DFT results

Hf2ZrSe6 (C2/m) | PBE+D3(BJ) | lattice parameter along the a axis 13.73 Å | lattice parameter b 3.726 Å | unit cell dimension c 8.851 Å | density 7.012 g cm⁻³ | average nearest-neighbor distance 2.667 Å | conventional-cell β 105.3 °
orthorhombic ordered Hf0.5Zr0.25Ti0.25O2 (Cmmm, #65) | r2SCAN meta-GGA | lattice parameter along the a axis 6.749 Å | lattice parameter b 6.751 Å | unit cell dimension c 6.328 Å
rock-salt SnAs (Fm-3m), Sb substituting for As, 12.5% Sb | r2SCAN meta-GGA | lattice parameter along the a axis 5.803 Å | average distance from the dopant site to its 6 nearest neighbors 2.959 Å | ΔV/V (per-atom volumes) 2.779 %
monoclinic TaNbO5 (P2/m, #10), substitutional phosphorus impurity at the oxygen site (next to 2 Nb), site fraction 1/20 | DFT (PBE) | lattice parameter along the a axis 3.853 Å | lattice parameter b 7.759 Å | unit cell dimension c 7.118 Å | average distance from the dopant site to its 2 nearest neighbors 2.294 Å | ΔV/V (per-atom volumes) 3.960 %
trigonal EuZn2As2 (P-3m1, #164) | DFT (PBEsol) | lattice parameter along the a axis 4.170 Å | unit cell dimension c 6.900 Å | density 6.914 g cm⁻³ | average nearest-neighbor distance 2.609 Å | average distance between As and its 4 nearest neighbours 2.525 Å [experimental value: a = 4.213, c = 7.184 Å (trigonal, 300 K, powder XRD)]
rhombohedral ScZnInO4 (R3m, #160) | DFT (PBEsol) | lattice parameter along the a axis 3.395 Å | unit cell dimension c 26.38 Å | density 5.471 g cm⁻³ | average nearest-neighbor distance 2.025 Å | average distance between In and its 6 nearest neighbours 2.218 Å
monoclinic Ge2Bi2SeTe4 (Cm, #8) | DFT (PBEsol) | lattice parameter along the a axis 13.48 Å | lattice parameter b 6.052 Å | unit cell dimension c 9.435 Å | density 6.963 g cm⁻³ | average nearest-neighbor distance 2.845 Å | conventional-cell β 134.4 °
tetragonal In2PN (P-4m2, #115) | DFT (PBE) | lattice parameter along the a axis 3.894 Å | unit cell dimension c 5.495 Å
trigonal ordered Sn0.5Si0.5C (P3m1, #156) | DFT (PBEsol) | lattice parameter along the a axis 3.320 Å | unit cell dimension c 10.95 Å
SnGeSiN4 (P21/m) | DFT (PBE) | lattice parameter along the a axis 8.214 Å | lattice parameter b 3.145 Å | unit cell dimension c 8.309 Å
beta-Y2Si2O7 (C2/m), Al substituting for Si, 1 in 6 | DFT (PBEsol) | lattice parameter along the a axis 6.811 Å | lattice parameter b 9.079 Å | unit cell dimension c 4.792 Å | average distance from the dopant site to its 4 nearest neighbors 1.754 Å | ΔV/V (per-atom volumes) 1.615 %
orthorhombic Ta2O5 (Cmmm, #65), substitutional niobium impurity at the tantalum site, site fraction 1/8 | DFT (PBEsol) | lattice parameter along the a axis 3.844 Å | lattice parameter b 13.02 Å | unit cell dimension c 3.864 Å | average distance from the dopant site to its 6 nearest neighbors 1.994 Å | ΔV/V (per-atom volumes) -0.081 %